{"formula": "ScAlN₂(101̄0) surface", "sg": "R3̄m", "case": "4.4 Å thick", "xc": "DFT-PBE", "remark": "doubtful: it includes the strain energy of another functional's geometry", "specific surface energy [J/m2]": 2.66}
{"formula": "InAl₂Sb₃(112̄0) surface", "sg": "P3m1", "case": "6.7 Å thick", "xc": "DFT (r2SCAN)", "computed band gap [eV]": 0.37}
{"formula": "WS₂", "sg": "P6₃/mmc", "xc": "DFT (LDA)", "harmonic average of the effective mass of holes over crystal directions [m_e]": 0.630, "measured": "WS2 (single layer, P63/mmc): hole mass = 0.4 m_e (monolayer, film, 110 K, ARPES)"}
{"formula": "Ta₃NbC₄", "sg": "Pm3̄m", "case": "hafnium-for-niobium substitution (Hf_Nb), sublattice concentration 1/4", "xc": "PET-MAD-S 1.6 (machine-learned potential)", "substitution energy E_sub [eV]": -0.91}
{"formula": "MnCoS₂", "sg": "P3̄m1", "xc": "PET-OMat-S (machine-learned potential)", "remark": "without LO-TO splitting", "highest-frequency Γ mode without LO–TO splitting [cm-1]": 256}
{"formula": "Mg₃STe₂", "sg": "P3m1", "case": "bismuth-for-tellurium substitution (Bi_Te) (site 1 of 2), sublattice concentration 1/8", "xc": "PBE0", "remark": "doubtful", "computed max. energy gap near EF [eV]": 0.893, "net μ_spin per cell [Bohr magnetons]": 1, "largest on-site spin moment [Bohr magnetons]": 0.495}
{"formula": "Ca₄CdO₅", "sg": "Immm", "xc": "MACE-MPA-0 (machine-learned potential)", "enthalpy of formation [eV atom⁻¹]": -2.72}
{"formula": "Ti₃CoPt₂GeSi₂", "sg": "Amm2", "xc": "DFT-PBE", "Ti₃Co₃GeSi₂–Ti₃Pt₃GeSi₂ mixing energy (P31m endmembers as reference) [meV/atom]": -2.135}
{"formula": "Ag₃Sn(100) surface", "sg": "Pmmn", "case": "7.2 Å thick", "xc": "DFT-PBEsol", "mean NN distance [Å]": 2.911, "vertical distance between the film's topmost and bottommost nuclei [Å]": 5.008, "min. internuclear distance [Å]": 2.860}
{"formula": "orthorhombic PtSi", "sg": "Pnma", "xc": "rev-vdW-DF2", "D(E) averaged from about 0.2 eV below to about 0.2 eV above EF [states/eV per atom]": 0.231}
{"formula": "VPO5", "sg": "C2/m", "xc": "PBE+U", "computed band gap [eV]": 1.92}
{"formula": "B1 CdO(110) surface", "case": "9.9 Å thick", "xc": "PBEsol+SOC", "D(E) averaged from about 0.2 eV below to about 0.2 eV above EF [states/eV per atom]": 0.185}
{"formula": "3R-MoS2", "sg": "R3m", "xc": "optB86b-vdW", "harmonic average of the effective mass of holes over crystal directions [m_e]": 0.683, "measured": "MoS2 (2H, P63/mmc): hole mass = 0.8 m_e (in the basal plane, 20 K, ARPES)"}
{"formula": "SnSSe", "sg": "C2/m", "case": "sheet, 2-layer slab", "xc": "PBE+D3(BJ)", "cleaving energy [J/m2]": 0.34}
{"formula": "ThHf₂O₆", "sg": "P3̄1m", "case": "neutral interstitial lithium atom (Liᵢ), 27-atom supercell", "xc": "DFT (r2SCAN)", "maximum host-atom displacement [Å]": 0.194}
{"formula": "BeVMn(010) surface", "sg": "Ama2", "case": "7.7 Å thick", "xc": "DFT-PBEsol", "remark": "doubtful", "mean NN distance [Å]": 2.237, "vertical distance between the film's topmost and bottommost nuclei [Å]": 6.493, "min. internuclear distance [Å]": 2.149}
{"formula": "Pb₂SSe(100) surface", "sg": "P4/nmm", "case": "4.2 Å thick", "xc": "HSE06@PBE", "computed band gap [eV]": 2.24, "measured": "bulk PbS0.5Se0.5 (alloy, Fm-3m): band gap = 0.33 eV (300 K)"}
{"formula": "rock-salt NbC", "sg": "Fm3̄m", "case": "tantalum-for-niobium substitution (Ta_Nb), sublattice concentration 1/16", "xc": "LAK", "D(E) averaged from about 0.4 eV below to about 0.4 eV above EF [states/eV per atom]": 0.344}
{"formula": "wurtzite AlP(101̄0) surface", "sg": "P6₃mc", "case": "10.0 Å thick", "xc": "PBE+D3", "remark": "doubtful: it includes the strain energy of another functional's geometry", "specific surface energy [J/m2]": 1.00}
{"formula": "cubic perovskite SrTiO₃", "xc": "PET-OMat-S (machine-learned potential)", "mean atomic volume [A^3/atom]": 12.3, "measured": "volume = 11.91 Å³/atom (diffraction)"}
{"formula": "Lu₂Si₂O₇(110) surface", "sg": "C2/m", "case": "16.0 Å thick", "xc": "DFT-PBE", "ionisation energy [eV]": 6.54}
{"formula": "MoSi2-type Ti2Zn", "sg": "I4/mmm", "xc": "DFT-PBE", "lattice parameter along the a axis [Å]": 3.009, "lattice parameter c [Å]": 10.81, "measured": "a = 3.036, c = 10.678 Å (C11_b (MoSi2 type))"}
{"formula": "Sr₂N(112̄0) surface", "sg": "R3̄m", "case": "3.8 Å thick", "xc": "r2SCAN+D3(BJ)", "remark": "doubtful", "D(E) averaged from about 0.2 eV below to about 0.2 eV above EF [states/eV per atom]": 0.321}
{"formula": "Al₄In₂P₃As₃", "sg": "Cm", "xc": "DFT-PBEsol", "harmonic average of the effective mass of holes over crystal directions [m_e]": 0.227}